First-principles data

Al2HfZn3 (P4/mmm) was studied in GGA-PBEsol, where its formation energy per atom equals -0.07 eV per atom. Within LAK, Rb2HfCl6 (P-3m1) is found to have a calculated band gap Eg of 4.73 eV. Within HSE, CsRbHgGeSe4 (I222) (remark: doubtful) is found to have an electron effective mass m* of 0.50 m0. Within HSE06+BSE, MgHfSiO5 (Cc) is found to have an Eb (lowest direct exciton) of 0.857 eV, a photon energy of the first optically allowed exciton resonance of 5.444 eV and a n_BSE(589 nm) of 1.889. Al2STe2 (I41md) was studied in MS-PBEl, where its formation energy per atom equals -0.63 eV per atom. Within GGA-PBEsol, LiAg2Al (Fm-3m) (in the YAg2Al lattice) is found to have a density of states within about 0.2 eV of the Fermi energy of 0.320 states/eV per atom, a mean magnitude of the group velocity on the Fermi surface of 11.06 10⁵ m/s, an intraband plasma frequency ωp (isotropic average) of 7.457 eV and a direction-averaged ρλ of 10.10 10⁻¹⁶ Ω m². Within PET-MAD-S 1.6 (machine-learned potential), PdP2 (C2/c) is found to have a V/N of 16.8 Å3/atom. Sn2Pb2CGe3 (Pmm2) was studied in HISS, where its density of states within about 0.2 eV of the Fermi energy equals 0.079 states/eV per atom. Within GFN1-xTB (tight binding), 8H-SiC (+1% biaxial strain in (0001), no Poisson relaxation) is found to have a total energy per atom referenced to zero strain of 3.612 meV/atom and an avg. in-plane stress (+ = tension) of 5.022 GPa. CaNiCu2 (R3m) was studied in r²SCAN (remark: without LO-TO splitting), where its top zone-centre optical mode equals 268 cm⁻¹. InGa2AlP4 (I-4) was studied in DFT-LDA, where its V/N equals 21.1 Å3/atom. Within r²SCAN, Mn2FeZn (F-43m) is found to have a density of states within about 0.2 eV of the Fermi energy of 0.852 states/eV per atom, a mean magnitude of the group velocity on the Fermi surface of 3.381 10⁵ m/s, a spin polarisation near the Fermi level of -60.18 % and a maximum site-projected spin moment of 3.786 μ_B. Within MACE-MPA-0 (machine-learned potential), W (Pm-3n) (under biaxial strain of -1.2% in the (110) plane) is found to have a V/N of 16.0 Å3/atom. Measurements on unstrained W (Pm-3n) find a volume of 16.42 Å³/atom (diffraction). SrRhZn (P-6m2) was studied in HSE, where its Debye characteristic temperature from elastic data equals 230.6 K. Ag2HgSnS2Te2 (C2) was studied in r2SCAN+D3(BJ) (remark: doubtful: the gap is so narrow that the bands may be inverted), where its electron effective mass m* equals 0.06 m0. Ge3C5 (P1) was studied in GGA-PBEsol, where its lowest q = 0 optical phonon frequency ν_opt (minus sign if imaginary) equals 96.55 cm⁻¹.